Computed values

HSE06 hybrid DFT gives InAl4N5 (Imm2) a theoretical energy gap of 3.41 eV. In experiments on Al0.8In0.2N (alloy, P63mc), the band gap is 4.24 eV (film, along c, 300 K, spectroscopic ellipsometry). HSE12+SOC predicts that Cu2MgSiS2Te2 (Fmm2) has a theoretical energy gap of 1.70 eV. DD-PBE0 predicts that orthorhombic Al3InP3Sb (Pmm2, no. 25) (+3% (001) biaxial strain) has a theoretical energy gap of 1.58 eV. r2SCAN+rVV10 gives hexagonal HgO (+3% (11-20) biaxial strain) a theoretical energy gap of 1.67 eV. As measured, unstrained HgO (Pnma) has a band gap of 2.19 eV (photoconductivity). HSE06 hybrid DFT predicts that monoclinic WO3 (P21/c, no. 14) (remark: doubtful: the cells may differ in a second way, such as a distortion that only some of them made, so their differences needn't come from the stated change) has a theoretical energy gap of 2.85 eV. Experimentally, it has a band gap of 2.6 eV. r2SCAN meta-GGA predicts that monoclinic rubidium calcium thorium selenide Rb2CaThSe4 (P2/m, no. 10) has a theoretical energy gap of 2.41 eV. GFN1-xTB (tight binding) gives tetragonal SnC5Si2 (I-4, no. 82) a theoretical energy gap of 1.56 eV. MS-PBEl predicts that rhombohedral Co-Ni compound CoNi3 (R-3m, no. 166) (+2.4% (0001) biaxial strain) has a theoretical energy gap of 0.00 eV. HSE06 hybrid DFT predicts that orthorhombic Nb-Ag compound Nb5Ag (Cmmm, no. 65) (uniaxial [100] strain of -3%) has a theoretical energy gap of 0.00 eV. HSE06 hybrid DFT predicts that tetragonal ZrSi2Ge (I4/mmm, no. 139) has a theoretical energy gap of 0.00 eV. DFT-LDA predicts that monoclinic TlGaMgSe2Te2 (C2, no. 5) (sheared by +1.5% between the [001] and [010] axes) has a theoretical energy gap of 0.53 eV. r2SCAN meta-GGA gives CsRb2SbF6 (R3) a theoretical energy gap of 4.91 eV. r2SCAN+rVV10 gives monoclinic Nb-Ni-Ru compound Nb8Ni3Ru (C2/m, no. 12) a theoretical energy gap of 0.00 eV. HSE06 hybrid DFT predicts that monoclinic AlInAg2S2Se2 (C2, no. 5) has a theoretical energy gap of 1.95 eV. HSE06 hybrid DFT gives tetragonal zirconium tungsten silicide ZrW2Si2 (P4/mbm, no. 127) a theoretical energy gap of 0.00 eV. HSE06 hybrid DFT predicts that tetragonal Pd-Cu compound Pd3Cu (P4/mmm, no. 123) has a theoretical energy gap of 0.00 eV.